When a substitutional Sn impurity at the Si site (SnSi) in cubic Sc3SiC (space group Pm-3m) (substituted fraction x = 1/8) is calculated with r²SCAN+rVV10, the density of states within about 0.4 eV of the Fermi level is 0.416 states/eV per atom.

We ran DFT-PBEsol on In3Al2AsSb4 (space group I-4m2) and found that its shear modulus (Hill average) is 23.82 GPa, its Young's modulus (Hill average) is 61.47 GPa, its elastic constant C11 is 85.60 GPa, its elastic constant C12 is 25.47 GPa, its elastic constant C13 is 37.94 GPa and its elastic constant C33 is 66.75 GPa.

When a neutral I vacancy in Ca2PbI6 (space group P-31m) (27-atom cell) is calculated with PBEsol+SOC, the net spin moment of the cell is 0.949 μB, the largest spin moment on one atom is 0.221 μB and the largest orbital moment on one atom, in size is 0.099 μB.

We ran MACE-MPA-0 (machine-learned potential) on a substitutional P impurity at the N site (PN) (site 1 of 4) in orthorhombic ordered Sc0.875Al0.125N (space group Pmmm) (substituted fraction x = 1/16) and found that its substitution energy is 2.63 eV.

When the (11-20) surface of Hf6InN (space group R-3) (12.6 Å film) is calculated with r²SCAN+SOC, the density of states within about 0.2 eV of the Fermi level is 0.852 states/eV per atom.

We ran r²SCAN+SOC on a (100)-oriented tetragonal SrScHfPt2 surface (space group I-4m2) (9.1 Å thick film) and found that its surface energy is 1.39 J/m2.

When a neutral Fe vacancy (VFe) in tetragonal BaFeP (space group P4/nmm) (relative to the pure elements, supercell of 24 atoms) is calculated with TM (remark: doubtful: it includes the strain energy of another functional's geometry), the formation energy is 1.78 eV.

When the (11-20) surface of TiRhZn (space group P-3m1) (6.5 Å film) is calculated with DFT-PBEsol, the density of states within about 0.2 eV of the Fermi level is 0.733 states/eV per atom.

We ran DFT-PBEsol on a (101)-oriented tetragonal ScMn2Ga4 surface (space group I4/mmm) (4.0 Å thick film) and found that its density of states within about 0.2 eV of the Fermi level is 1.138 states/eV per atom, its spin polarisation near the Fermi level is -27.40 % and its largest spin moment on one atom is 3.335 μB.

When a substitutional Mo impurity at the Y site (MoY) in tetragonal YC2 (substituted fraction x = 1/16) is calculated with PET-MAD-S 1.6 (machine-learned potential), the substitution energy is 4.01 eV.

When a neutral Al-on-Au antisite defect (AlAu) (5-fold site) in tetragonal La2IrAu3Al4 (space group P-4m2) (relative to the pure elements, supercell of 30 atoms) is calculated with TM (remark: doubtful: it includes the strain energy of another functional's geometry), the formation energy is 0.76 eV.

We ran DFT-r2SCAN on a (010)-oriented monoclinic RuBiAs surface (space group P21/c) (12.9 Å thick film) and found that its mean distance to the nearest neighbour is 2.488 Å, its distance between the film's outermost nuclei is 11.73 Å and its shortest distance between two atoms is 2.345 Å.

We ran DFT-PBEsol on monoclinic CaIrB (space group C2/m) and found that its lowest optical phonon at the zone centre (negative if imaginary) is 53.22 cm⁻¹.

We ran DFT-HSE06 on Cd on a lattice site (CdCo) in face-centered cubic Co (substituted fraction x = 1/27) and found that its density of states within about 0.4 eV of the Fermi level is 0.304 states/eV per atom, its spin polarisation near the Fermi level is -50.72 %, its net spin moment of the cell is 48.86 μB and its largest spin moment on one atom is 2.052 μB.

We ran DFT-r2SCAN on the (100) surface of Ir2CuO6 (space group P42/mnm) (6.7 Å film) and found that its density of states within about 0.2 eV of the Fermi level is 0.506 states/eV per atom.

We ran WC on trigonal ordered Rb1.5Na0.5MoO4 (space group P-3m1) and found that its theoretical widest gap near the Fermi level is 4.503 eV and its theoretical gap between filled and empty levels is 4.503 eV. In experiments on it, the optical gap is 4.84 eV (UV-vis-NIR diffuse reflectance edge).

When monoclinic Ge4Si11C (space group Pm) is calculated with DFT-PBEsol, the density of states within about 0.4 eV of the Fermi level is 0.089 states/eV per atom.

When a (10-10)-oriented trigonal Sr2Ag6Sn surface (space group P-3m1) (10.3 Å thick film) is calculated with DFT-HSE06, the density of states within about 0.2 eV of the Fermi level is 0.388 states/eV per atom.

When BaSr2Pd2 (space group Cmc21) is calculated with PET-MAD-S 1.6 (machine-learned potential), the formation energy is -0.52 eV/atom.

When a (100)-oriented orthorhombic Ca3Pt2Au surface (space group Cmmm) (7.4 Å thick film) is calculated with AM05 (remark: doubtful: it includes the strain energy of another functional's geometry), the surface energy is 0.89 J/m2.

When a substitutional Ti impurity at the Zn site (TiZn) in ZnTe (substituted fraction x = 1/16) is calculated with r²SCAN+rVV10, the net spin moment of the cell is 2 μB and the largest spin moment on one atom is 1.625 μB.

We ran DFT-PBEsol on a substitutional Sb impurity at the Se site (SbSe) in tetragonal Cu2CdGeSe4 (substituted fraction x = 1/16) and found that its substitution energy is 1.27 eV.

We ran DFT-r2SCAN on a neutral Ta vacancy (VTa) in tetragonal TaPd9Ga2 (space group P4/mmm) (48-atom simulation cell) and found that its mean outward shift of the defect site's first shell of neighbours is 0.038 Å and its largest shift of a host atom is 0.287 Å.

We ran HISS on a neutral Se vacancy (VSe) (site 3 of 7) in monoclinic ordered HfTaSe3.5Te0.5 (space group Pm) (24-atom simulation cell) and found that its density of states within about 0.4 eV of the Fermi level is 0.133 states/eV per atom.

When the (010) surface of Ga2SSeTe (space group Cm) (5.8 Å film) is calculated with DFT-PBEsol, the ionization energy is 5.57 eV.

When orthorhombic WReSe4 (space group Pmmn) is calculated with HSE06+D3(BJ), the theoretical band gap is 0.00 eV.

We ran r²SCAN+D3(BJ)-ATM on a substitutional Cd impurity at the Ga site (CdGa) in cubic TiIrZnGa (space group F-43m) (substituted fraction x = 1/8) and found that its substitution energy is 1.13 eV.

When a (010)-oriented orthorhombic CaMgNi2In4 surface (space group Amm2) (10.5 Å thick film) is calculated with DFT-r2SCAN, the surface energy is 1.06 J/m2.

When a (100)-oriented monoclinic CaMnF6 surface (space group C2/m) (3.9 Å thick film) is calculated with SevenNet-0+D3(BJ) (machine-learned potential), the surface energy is 0.38 J/m2.

When cubic BaSrNiMoO6 (space group F-43m) is calculated with DFT-PBEsol (remark: doubtful), the hole mass (harmonic mean over directions) is 0.691 m_e.

We ran PET-OMat-S (machine-learned potential) on a neutral Mg-on-Ca antisite defect (MgCa) in hexagonal Ca3Mg2Au3 (space group P63/mcm) (relative to the pure elements, supercell of 32 atoms) and found that its formation energy is 0.40 eV.

We ran DFT-PBEsol on ErPt2 Laves phase (remark: not the ground state) and found that its density of states within about 0.4 eV of the Fermi level is 2.173 states/eV per atom, its spin polarisation near the Fermi level is -72.34 % and its largest spin moment on one atom is 2.514 μB.